Calculated properties

Q: What does GGA-PBE give for L12 NbZn3 in Pm-3m, cubic?
A: The mean atomic volume is 15.3 A^3/atom.
In the lab, it shows a volume of 15.22 Å³/atom (diffraction).

Task: estimate the DFT-LDA result for CuAu-ordered InGaP2 in P-4m2, tetragonal.
Answer: computed energy band gap 0.93 eV
As measured, InGaP2 (phase not stated) has a band gap of 1.86 eV (lattice-matched to GaAs; varies with ordering).

Task: estimate the GGA-PBEsol result for SnCd2Se3 in I4/mmm, tetragonal.
Answer: E_f -0.45 eV/atom

Task: estimate the rev-vdW-DF2 result for Pb4Se3Te in P4mm.
Answer: E_f -0.51 eV/atom

Q: What does GGA-PBEsol give for HZO in R-3m, rhombohedral?
A: The mean atomic volume is 10.7 A^3/atom.

Task: estimate the r²SCAN result for Ni3Fe in R-3m, rhombohedral (at p = 3 GPa).
Answer: net spin moment 1.20 Bohr magnetons per atom
Experimentally, Ni3Fe (Cu3Au type, Pm-3m) at ambient pressure has a saturation moment per atom of 1.2 μB (0 K, ordered state).

Task: estimate the CHGNet 0.3.0 (machine-learned potential) result for silver chromium disulfide in P-3m1, trigonal (constrained to the NaCrS2 lattice).
Answer: c11 77.14 GPa, c12 46.04 GPa, c13 39.67 GPa, c33 55.49 GPa and c44 -25.06 GPa

Q: What does GGA-PBEsol give for InGa2AlO6 in Cm (+1.6% biaxial strain in the (001) plane) (remark: doubtful)?
A: The harmonic mean of the directional hole effective masses is 1.758 mₑ.

Task: estimate the WC result for Cu2SSe in P-6m2, hexagonal (at p = 9 GPa).
Answer: computed energy band gap 0.00 eV

Q: What does SevenNet-0 (machine-learned potential) give for TiMoC in R3m, rhombohedral?
A: The lowest optical-branch frequency at the BZ center (negative for an imaginary mode) is 204.6 1/cm.

Task: estimate the GGA-PBE result for LaNi2BO6 in R32, rhombohedral.
Answer: E_f -1.48 eV/atom

Q: What does PET-MAD-S 1.6 (machine-learned potential) give for GePb3C4 in R3m?
A: The E_f is 1.30 eV/atom.